First-principles data

Formula; Space group; System; observed; Theory; Remark; Mean atomic volume [A^3/atom]
tungstia (WO3); No. 167; -; WO3 (P21/c): volume = 13.22 Å³/atom (diffraction); PET-OMat-S (machine-learned potential); -; 14
C; R-3; -; C (Fd-3m): volume = 5.67 Å³/atom (323 K, diffraction); r²SCAN; -; 6
Sn4SSe3; No. 123; -; -; PET-OMAD-S (machine-learned potential); -; 26
γ-dimagnesium silicate; -; ε_biax = -2% in the (001) plane; unstrained Mg2SiO4 (Fd-3m): volume = 9.36 Å³/atom (diffraction); GGA-PBEsol; -; 9
Si2CGe; No. 6; ε_biax = -0.75% in the (001) plane; -; GGA-PBEsol; -; 15
YScInN3; No. 164; ε_biax = +2% in the (0001) plane; -; PET-OMAD-S (machine-learned potential); -; 13
CdZnO2; No. 156; -; -; PBE+D3(BJ); -; 14
AgCu11Al4; No. 115; 3 GPa; -; GGA-PBE; -; 13
HfCrN2; No. 25; -; -; GGA-PBEsol; -; 10
WMoS4; No. 187; -; -; PBE+D3(BJ); -; 17
Ca2MnGaO5; Cc; -; -; PBE+U; -; 13
titanium monosilicide (TiSi); No. 65; ε_biax = +4.5% in the (001) plane; -; optB88-vdW; -; 15
hydrogen (H); No. 65; -; -; r2SCAN+D3(BJ); doubtful; 14
PbSiGe2; No. 115; ε_biax = +1% in the (001) plane; -; PET-MAD-S 1.6 (machine-learned potential); -; 27
Ba2SrTi3O9; No. 65; 10 GPa; -; GGA-PBEsol; -; 12
In2GaAlO6; P-6m2; -; -; GGA-PBE; -; 12
HfSn2SiO8; Pmmm; +2% biaxial strain in the (001) plane; -; GGA-PBEsol; -; 12
dihafnium nitride (Hf2N); No. 136; 4 GPa; -; GGA-PBEsol; -; 15
Sr4As2O; I4/mmm; -; -; MACE-MPA-0 (machine-learned potential); -; 28
In7AlN3Sb5; No. 156; -; -; PET-OMat-S (machine-learned potential); -; 27
Cu2SSe; No. 156; +0.75% axial strain in the [0001] direction; -; MACE-MPA-0 (machine-learned potential); -; 19
Si5P6O25; No. 148; ε_biax = +2.4% in the (0001) plane; -; PET-OMat-S (machine-learned potential); -; 13
Ta2TiVC4; C2/m; -; -; PET-OMAD-S (machine-learned potential); -; 10
SrHgBr3; No. 161; -; -; vdW-DF-C09; -; 34
Li2IrReO6; No. 148; -; -; GGA-PBE; -; 10
Au8O3S; No. 111; ε_biax = -1.6% in the (001) plane; -; GGA-PBEsol; -; 19
cobalt monosilicide (CoSi); No. 225; -; -; GFN1-xTB (tight binding); -; 13
Mg2PtPd; No. 225; -; -; GGA-PBE; -; 16
SiGe7; P-43m; -; -; Tersoff (force field); -; 22
Sc3TaO7; No. 20; -; -; GGA-PBEsol; -; 12
TlTi5S8; C2/m; -1.2% biaxial strain in the (001) plane; -; GFN1-xTB (tight binding); -; 17
TiZrMo4; No. 216; 10 GPa; -; GGA-PBEsol; -; 16